| Formula | Space group | Case | Method | Remark | Result | experiment |
|---|---|---|---|---|---|---|
| PtPbBi | P-62m | - | r2SCAN meta-GGA | - | shear modulus μ 14 GPa; E 39 GPa | - |
| CoInTe2 | C2 | - | r2SCAN+rVV10 | - | cell volume per atom 30.0 Å³ per atom | - |
| HgSc7N7 | P4/mmm | - | r2SCAN meta-GGA | - | cell volume per atom 13.1 Å³ per atom | - |
| MgZnP2Se6 | P2_1 | - | r2SCAN+rVV10 | - | ρ 4.43 g/cm3; signed distance to the hull of all other phases (positive above) 2 meV atom⁻¹; cohesive energy per atom 3.23 eV atom⁻¹ | - |
| 14H-SiC | - | - | r2SCAN meta-GGA | or more | maximum directional electron effective mass 50 m_0 | SiC (6H, P63mc): electron mass = 0.69 m_e |
| Na4CaPbIn2SeS7 | Pm | - | r2SCAN meta-GGA | - | total magnetic moment per atom 0.00 μB/atom | - |
| Co3Ga2Sn | P4/nmm | - | r2SCAN meta-GGA | - | ρ 8.27 g/cm3; cohesive energy per atom 3.75 eV atom⁻¹; Fermi-level density of states 0.412 per eV per atom | - |
| Pb18Ti5WO36 | Cm | - | r2SCAN+rVV10 | - | ρ 8.36 g/cm3; signed distance to the hull of all other phases (positive above) 128 meV atom⁻¹; cohesive energy per atom 4.92 eV atom⁻¹ | - |
| Cs7AsTe2 | P6_3/mmc | - | r2SCAN+rVV10 | - | shear modulus μ 4 GPa; E 12 GPa | - |
| Gd2Si2O7 | P2_1/c | site: Gd2 | r2SCAN+U ΔSCF, scaled to measurement | - | lowest Ce³⁺ 4f–5d absorption energy 4.24 eV; 5d-to-4f radiative transition energy of trivalent cerium 3.76 eV | - |
| NbIn | P4/nmm | - | r2SCAN+rVV10 | - | E_f 0.06 eV atom⁻¹ | - |
| chalcopyrite-type CuPN2 | - | O dopant on a N site (O(N)) | the study of a defect in HSE06 (with r2SCAN's lattice and size correction) | - | O donor level below the conduction band minimum (HSE06) 1.20 eV; HSE06 acceptor ionisation energy of the defect, measured from the top of the valence band 2.14 eV; HSE06 energy separation between the deepest defect level and the nearest band edge 1.20 eV | - |
| In2Al3As5 | Pmn2_1 | - | HSE06 hybrid DFT | - | theoretical lowest direct bandgap 1.29 eV | - |
| MgTiRuPt | F-43m | - | r2SCAN meta-GGA | - | theoretical band gap 0.00 eV | - |
| Sc10Zr5Ru10Ag9Si | I4 | - | r2SCAN meta-GGA | - | bulk modulus 136 GPa | - |
| CsTa4Te8 | P-6m2 | - | r2SCAN+rVV10 | - | total magnetic moment per atom 0.00 μB/atom | - |
| Ag3F4(12-38) surface | R-3m | - | r2SCAN+rVV10 | - | γ_surf 0.51 J m-2 | - |
| type-I clathrate Ba4Zn3Si20 | - | - | r2SCAN meta-GGA | - | average energy of a set of vacancies 1.40 eV | - |
| Ba2CdTeO6 | Fm-3m | - | HSE06 hybrid DFT | - | theoretical lowest direct bandgap 2.87 eV; theoretical band-gap energy (incl. SOC) 2.87 eV | Ba2CdTeO6 (I4/m): band gap = 3.3 eV (powder, diffuse reflectance) |
| HfMoSi(101) surface | Pnma | - | r2SCAN meta-GGA | - | γ_surf 2.51 J m-2 | - |
| Zn3(BO3)2 | R3c | - | evGW0 from r2SCAN | - | Eg^dir (evGW₀) 5.97 eV | - |
| Mg3ZnO4 | C2/m | - | HSE06 hybrid DFT | - | E_f -2.43 eV atom⁻¹ | - |
| Ba2Ti2Si3O12(100) surface | P2_13 | - | r2SCAN meta-GGA | - | ionization potential 6.62 eV | - |
| CsC9 | P63/mmc | (0001) surface | r2SCAN meta-GGA | - | γ_surf 0.17 J m-2 | - |
| full-Heusler Ni2ZrSn(110) surface | - | - | RPBE | - | ΔE_C (RPBE) 1.53 eV; ΔE_O (RPBE) -1.64 eV; ΔE_C* − ΔE_O* (RPBE) 3.18 eV | - |
| Ag2FeSnSe4 | Pmn2_1 | - | r2SCAN+rVV10 | - | E_f -0.28 eV atom⁻¹ | Ag2FeSnSe4 (phase not stated): formation enthalpy = -252.4 kJ/mol (298 K, second of two phase regions, EMF of galvanic cells) |
| Y4PtS2 | Cmcm | - | r2SCAN meta-GGA | the magnetic order is undecided | total magnetic moment per atom 0.06 μB/atom | - |
| KZr5Se6 | P-6m2 | - | r2SCAN meta-GGA | - | ρ 6.22 g/cm3; signed distance to the hull of all other phases (positive above) 31 meV atom⁻¹; cohesive energy per atom 5.24 eV atom⁻¹; Fermi-level density of states 0.34 per eV per atom | - |
| Fe4BAs2 | I4/mcm | compare: mixture | DFT-LDA | - | theoretical Kohn–Sham gap in the local-density approximation (LDA) 0.00 eV | - |
| Sr6Bi2Mg2Te5 | R-3m | - | HSE06 hybrid DFT | - | theoretical band gap 1.52 eV | - |
| LiSrYbAlSbSe2 | R-3m | - | r2SCAN meta-GGA | - | ρ 5.20 g/cm3; signed distance to the hull of all other phases (positive above) 43 meV atom⁻¹; cohesive energy per atom 3.85 eV atom⁻¹ | - |
| black dioptase (CuSiO3) | R-3 | - | r2SCAN+U+rVV10 | - | ρ 2.99 g/cm3; signed distance to the hull of all other phases (positive above) 62 meV atom⁻¹ | - |